When SnO2 (P42/mnm) is measured, the volume is 11.91 Å³/atom (diffraction). We ran PET-OMat-S (machine-learned potential) on α-PbO2-type SnO2 in Pbcn and found that its average volume per atom is 12.4 Å³ per atom.
When InGaAl2O6 in R3 is calculated with MACE-MPA-0 (machine-learned potential), the average volume per atom is 10.0 Å³ per atom.
When MoCoSi2 in P4/mmm is calculated with DFT-PBE, the average volume per atom is 12.5 Å³ per atom.
When MgZnO2 in R-3m (-2.4% biaxial strain in the (0001) plane) is calculated with rigid-ion Morse (force field), the average volume per atom is 9.0 Å³ per atom.
When In2GaAlS6 in P-6m2 (pressure: 1 GPa) is calculated with DFT-PBE, the average volume per atom is 21.2 Å³ per atom.
Experiment gives CdS (F-43m) a volume of 24.81 Å³/atom (diffraction). When rock-salt CdS in Fm-3m is calculated with DFT-r2SCAN, the average volume per atom is 20.4 Å³ per atom.
We ran DFT-PBEsol on GaMgInO4 in R3m (pressure: 7.5 GPa) and found that its average volume per atom is 11.2 Å³ per atom.
In experiments on NdB6 (Pm-3m), the volume is 10.05 Å³/atom (diffraction). When NdB6 in Pm-3m is calculated with DFT-PBE, the average volume per atom is 10.1 Å³ per atom.